CsRbClI in P4mm, under biaxial strain of -3.6% in the (001) plane by MACE-MPA-0 (machine-learned potential) → E(ε) − E(0) 10.30 meV atom⁻¹, mean in-plane stress (negative in compression) -0.946 GPa
BiSbSe3 in R3m by r2SCAN+D3(BJ) → volume per atom 28.0 Å³ per atom
HfMoN2 in P-6m2 by MACE-MPA-0 (machine-learned potential) → formation energy -0.83 eV/atom
GaAl5Sb6 in Pm, +1.12% shear, axes [010] and [100] by PBEsol → computed band gap Eg 0.77 eV
CdZnGa4O8 in F-43m by MACE-MPA-0+D3(BJ) (machine-learned potential) → formation energy -1.92 eV/atom
PbSnSe2 in P4/mmm by PBE → B0 48 GPa
NiRuAl2 in P4/mmm by PBEsol (remark: without LO-TO splitting) → maximum zone-center phonon frequency (no LO-TO splitting) 386 cm^-1
Pt2Ni2GeSi3 in Pm by PBE → density of states N(E) averaged over approximately EF ± 0.2 eV 0.281 states/eV per atom
InGaO3 in C2/m, at 8 GPa by PBEsol → effective mass of electrons 0.20 mₑ
Hf3Zr3N4O6 in Cm by AM05 (remark: doubtful: it includes the strain energy of another functional's geometry) → formation energy -2.68 eV/atom
Mo2PtNi in P2/m by PBE → crystal density 12.74 g/cm^3, mean nearest-neighbour distance 2.671 Å, a-axis length 4.538 Å, length of lattice vector b 2.819 Å, cell length c 4.748 Å, β angle of the conventional unit cell 107.0 deg
Li2CdSiS4 in I-4 by PBEsol+D3(BJ) → formation energy -1.07 eV/atom
Ta2SiGe in Immm by r2SCAN → volume per atom 16.2 Å³ per atom
Na4LiF5 in R-3m by WC → volume per atom 11.8 Å³ per atom
Ge3Si in P3m1 by PBE → volume per atom 22.8 Å³ per atom
hcp Co in P63/mmc, +2.4% biaxial strain in the (0001) plane by r2SCAN → density of states N(E) averaged over approximately EF ± 0.2 eV 0.801 states/eV per atom, spin polarization ratio near the Fermi energy -68.78 %, largest atomic spin magnetic moment 1.810 Bohr magnetons, E(ε) − E(0) 16.24 meV atom⁻¹, mean in-plane stress (negative in compression) 9.531 GPa; vs measured: unstrained Co (P63/mmc): ordered moment 1.71 μB (powder, for Co)
tetradymite-type Sb2SeTe2 by PBE+D3(BJ) → volume per atom 29.7 Å³ per atom; vs measured: volume 30.32 Å³/atom (302 K, diffraction)
LaBiFe2O6 in R3, no spin by revTPSS → computed band gap Eg 0.00 eV; vs measured: LaBiFe2O6 (orthorhombic perovskite, Pnma): band gap 2.17 eV (ceramic, UV-Vis-NIR diffuse reflectance)
InGa5P3As3 in Cm, under biaxial strain of -2.25% in the (001) plane, other dimensions fixed by PBEsol+D3(BJ) → computed band gap Eg 0.80 eV
t-HfO2 by PBE → volume per atom 11.3 Å³ per atom; vs measured: HfO2 (P21/c): volume 11.53 Å³/atom (diffraction)
cubic SrF2 in Fm-3m by LDA (remark: without LO-TO splitting) → maximum zone-center phonon frequency (no LO-TO splitting) 301 cm^-1; vs measured: highest zone-centre phonon 383 cm⁻¹ (fluorite, 300 K)
LaLuO3 in P3m1 by r2SCAN → formation energy -3.74 eV/atom
ZrSiS in P4/nmm, +1.6% [100] uniaxial strain by r2SCAN (remark: doubtful: differences from other cells or methods may come from unequal k-meshes, smearings or other settings) → minimum optical phonon frequency ω_min at the Γ point (imaginary modes negative) 128.1 cm^-1
HgZn4S3Se2 in Cm by PBEsol → formation energy -0.61 eV/atom
Cu2AlBC2 in P-6m2 by PBEsol → volume per atom 9.9 Å³ per atom
VTaNbO6 in C2/m by PBE (remark: doubtful: it includes the strain energy of another functional's geometry) → formation energy -2.60 eV/atom
PdNi3Ge2Si2 in Pm by r2SCAN → volume per atom 13.3 Å³ per atom
InGa2As3 in P3m1, under biaxial strain of +0.8% in the (10-10) plane by PBE0 (remark: doubtful: the step to a band edge, which was taken from another method's bands, may not hold here) → computed band gap Eg 1.10 eV
AlSc4N5 in R-3m by PET-OMat-S (machine-learned potential) → B0 199 GPa
SnSiO4 in P21, +3.6% shear, axes [100] and [010] by HSE06@PBE → computed smallest valence-to-conduction band gap at the same k-point 4.373 eV
Pt2SSe3 in P-1 by optB86b-vdW → computed band gap Eg 0.00 eV
AuO2 in Cmcm, under biaxial strain of -1.5% in the (001) plane by PBE+D3(BJ) (remark: doubtful) → volume per atom 13.4 Å³ per atom